Simulation summary

| compound | symmetry | case | measured | functional | average volume per atom [Å3/atom] |
|---|---|---|---|---|---|
| SrZn2P2 | P-3m1 | - | - | PET-OMAD-S (machine-learned potential) | 19.9 |
| K2Li4BiAs | Pmm2 | - | - | Hartree-Fock | 28.6 |
| B1 ScS | - | ε_[001] = -0.75%, uniaxial | unstrained ScS (Fm-3m): volume = 17.23 Å³/atom (diffraction) | PET-MAD-S 1.6 (machine-learned potential) | 17.6 |
| GaSBr | Pmn2_1 | - | - | rVV10 | 25.8 |
| Hf2Pb | I4/mcm | - | - | DFT-r2SCAN | 23.0 |
| TaCo2Al | Fm-3m | -0.75% biaxial strain in the (001) plane | - | DFT-HSE06 | 13.0 |
| CrB-type NbB | Cmcm | +1.6% biaxial strain in the (001) plane | unstrained NbB (Cmcm): volume = 11.39 Å³/atom (diffraction) | AM05 | 11.4 |
| MgAl2O4 | Cmcm | - | MgAl2O4 (Fd-3m): volume = 9.42 Å³/atom (diffraction) | DFT-PBEsol | 8.6 |